First-principles data

Experimentally, Co1 Ga3 (P42/mnm) has a volume of 15.33 Å³/atom (diffraction). DFT-r2SCAN gives Co1 Ga3 [P42/mnm, #136] a V/N of 15.3 Å³/atom.

r2SCAN with spin–orbit coupling gives holes in Ba3GeO5 [P-43m] a thermopower at 600 K for a doping level of 1e+18 cm⁻³ of 827 μV K⁻¹, a thermopower at 600 K for a doping level of 1e+19 cm⁻³ of 628 μV K⁻¹, a thermopower at 600 K for a doping level of 1e+20 cm⁻³ of 430 μV K⁻¹ and a thermopower at 600 K for a doping level of 1e+21 cm⁻³ of 230 μV K⁻¹.

r2SCAN with spin–orbit coupling predicts that free holes in O9 Sc4 Sr3 [R3, #146] (remark: The holes are so heavy that they may hop rather than move in bands, which the calculation assumes) has a thermopower at 900 K for a doping level of 1e+18 cm⁻³ of 891 μV K⁻¹, a thermopower at 900 K for a doping level of 1e+19 cm⁻³ of 692 μV K⁻¹, a thermopower at 900 K for a doping level of 1e+20 cm⁻³ of 494 μV K⁻¹ and a thermopower at 900 K for a doping level of 1e+21 cm⁻³ of 297 μV K⁻¹.

r2SCAN with spin–orbit coupling predicts that electrons in Cs2HfI6 [Fm-3m] has a thermopower at 600 K for a doping level of 1e+18 cm⁻³ of -733 μV K⁻¹, a thermopower at 600 K for a doping level of 1e+19 cm⁻³ of -534 μV K⁻¹, a thermopower at 600 K for a doping level of 1e+20 cm⁻³ of -336 μV K⁻¹ and a thermopower at 600 K for a doping level of 1e+21 cm⁻³ of -136 μV K⁻¹.